Simulation summary

trigonal C2 Hf1 Si1 [P3m1], uniaxial [0001] strain of -1% | OFR2 | atomic volume 13.0 A^3/atom
rhombohedral F1 H1 O1 Th1 [R-3m] | r2SCAN+D3(BJ) | atomic volume 12.8 A^3/atom
orthorhombic Cd1 In6 W3 Zn2 [Fmmm] | vdW-DF3-opt2 | atomic volume 18.4 A^3/atom
BaAl2Ge2O8 [P-3] | PBEsol+D3 | atomic volume 15.5 A^3/atom [experimental value: BaAl2Ge2O8 (C2/c): volume = 15.11 Å³/atom (diffraction)]